Calculated properties

At the r²SCAN level, GaCuC<sub>4</sub>PN<sub>3</sub> [R3m] shows a volume of 22 Å³ per atom.

According to r²SCAN, Rh3PtGa2 [P-3m1] (remark: without LO-TO splitting) has a highest zone-center phonon of 225 cm⁻¹.

According to BEEF-vdW, Rb4KH5 [R-3m, no. 166] has a calculated smallest direct gap of 3.226 eV.

According to r²SCAN, PdAu<sub>2</sub> [I4/mmm] has a resistivity times mean free path, ρλ (in the basal plane) of 12.39 10⁻¹⁶ Ω m² and a resistivity times mean free path, ρλ (along c) of 10.19 10⁻¹⁶ Ω m².

According to DFT-LDA, Ba3La [P4/mmm] has a volume of 47 Å³ per atom.

According to LMBJ, LiBaSb [P4/nmm] (remark: doubtful) has an electron effective mass of 0.59 electron masses.

At the N12 level, cubic antiperovskite SnSr<sub>3</sub>O ((001) biaxial strain, ε = +1.2%) shows an energy relative to the unstrained cell of 2.024 meV/atom and a mean in-plane stress, positive in tension of 1.154 GPa.

According to GGA-PBEsol, V2Al3 [P4/m] has a phonon-limited resistivity at 300 K of 39 μΩ cm.

According to PET-OMAD-S (machine-learned potential), Si<sub>3</sub>C [P31m] has a volume of 15 Å³ per atom.

At the HSE level, SnCd<sub>2</sub>O<sub>4</sub> [Pbam] ((100) biaxial strain, ε = -2.4%) shows a volume of 12 Å³ per atom. Experiment gives unstrained SnCd2O4 (Pbam) a volume of 12.51 Å³/atom (diffraction).

At the GGA-PBEsol level, TiVC [Pmn21] shows a lowest optical phonon at the zone centre (negative if imaginary) of 51.33 cm⁻¹, an electron-phonon coupling constant λ of 0.321 and an electrons' mean free path at 300 K of 4.971 nm.

According to mTASK, KInCl2 [R-3m] (remark: doubtful) has a hole mass (harmonic mean over directions) of 5.199 m_e.